Experiment gives Co2Sc (Fd-3m) a formation enthalpy of -97.5 kJ/mol (give or take 0.022, by direct synthesis calorimetry).
Task: estimate the vdW-DF-cx result for cubic Laves phase Co<sub>2</sub>Sc.
Answer: formation energy -0.37 eV/atom

Task: estimate the PBE result for Pb4Ga4GeS12 (space group P-421c).
Answer: formation energy -0.59 eV/atom

As measured, SrCO3 (Pnma) has a formation enthalpy of -1218 kJ/mol (strontianite, 298 K).
Task: estimate the LAK result for strontianite (strontium carbonate).
Answer: formation energy -2.48 eV/atom

Q: What does revPBE+D3 give for chalcopyrite silver aluminium sulfide?
A: The formation energy is -0.73 eV/atom.

In experiments on FeCO3 (R-3c), the formation enthalpy is -740.6 kJ/mol (298 K).
Task: estimate the r²SCAN0 result for calcite-type ferrous carbonate.
Answer: formation energy -1.73 eV/atom

In the lab, YOs2 (P63/mmc) shows a formation enthalpy of -74.4 kJ/mol (powder, direct synthesis calorimetry at 1473 K).
Task: estimate the PBEsol result for C14 YOs2 (space group P63/mmc).
Answer: formation energy -0.27 eV/atom

Q: What does PBE0 give for D022 niobium trialuminide?
A: The formation energy is -0.56 eV/atom.

Q: What does revTPSS give for zircon-type cerium orthovanadate?
A: The formation energy is -2.93 eV/atom.

Task: estimate the r2SCAN result for double perovskite Ba<sub>2</sub>CoO<sub>6</sub>W.
Answer: formation energy -2.62 eV/atom

Task: estimate the rVV10 result for Ag<sub>7</sub>P<sub>3</sub>PbS<sub>12</sub> (space group P2<sub>1</sub>/c).
Answer: formation energy -0.23 eV/atom

Experiment gives Li(H2SeO3)(HSeO3) (Pc) a formation enthalpy of -1371.7 kJ/mol, or -1.1847 eV/atom (single crystal, 298.15 K, solution calorimetry).
Task: estimate the r²SCAN+D4 result for Li(H2SeO3)(HSeO3) (space group Pc).
Answer: formation energy -1.13 eV/atom

Q: What does PBEsol give for Cs2CuCl4 (space group Pnma)?
A: The formation energy is -1.43 eV/atom.

In experiments on CoTiO3 (R-3), the formation enthalpy is -1208 kJ/mol (298 K, Kubaschewski's thermochemical tables).
Q: What does B3LYP give for CoTiO<sub>3</sub> (cobalt(II) titanate) (space group R-3)?
A: The formation energy is -2.63 eV/atom.

Q: What does r²SCAN+D4 give for AsNb<sub>2</sub>Rb<sub>3</sub>Se<sub>11</sub> (space group Cc)?
A: The formation energy is -0.86 eV/atom.

Experiment gives SrAl2O4 (P21) a formation enthalpy of -2325 kJ/mol, or -3.442 eV/atom (298 K, Barin's thermochemical tables).
Task: estimate the r²SCAN+rVV10 result for monoclinic strontium aluminate.
Answer: formation energy -3.36 eV/atom

Experimentally, CuSiO3·H2O (R-3) has a formation enthalpy of -324.8 kcal/mol for CuSiO3(H2O) (dioptase).
Q: What does RPBE give for CuSiO<sub>3</sub>·H<sub>2</sub>O dioptase?
A: The formation energy is -1.40 eV/atom.

Measurements on CdSiO3 (P21/c) find a formation enthalpy of -1189 kJ/mol (monoclinic, 298 K).
Q: What does PBE0 give for CdSiO3 (space group P21/c)?
A: The formation energy is -2.24 eV/atom.

Q: What does r²SCAN0 give for Rb<sub>2</sub>ZrF<sub>6</sub> (rubidium hexafluorozirconate) (space group P-3m1)?
A: The formation energy is -3.76 eV/atom.

Task: estimate the SCAN result for Sn2P2S6 (space group Pc).
Answer: formation energy -0.41 eV/atom

Task: estimate the r²SCAN+D3 result for Cd<sub>6</sub>Yb (space group I23).
Answer: formation energy -0.24 eV/atom

Task: estimate the BEEF-vdW, with its ensemble's spread result for HoIr2 (space group Fd-3m).
Answer: formation energy -0.83 eV/atom

Q: What does rVV10 give for Ga<sub>4</sub>Mn (space group Im-3m)?
A: The formation energy is -0.15 eV/atom.

In experiments on Mg3Sb2 (P-3m1), the formation enthalpy is -68.1 kcal/mol.
Q: What does LDA give for Mg3Sb2 (space group P-3m1)?
A: The formation energy is -0.41 eV/atom.

When ZnBr2 (I41/acd) is measured, the formation enthalpy is -328.7 kJ/mol, or -1.136 eV/atom (298 K).
Task: estimate the B3LYP result for ZnBr2 (space group I41/acd) (remark: it relaxed far from the starting structure).
Answer: formation energy -1.11 eV/atom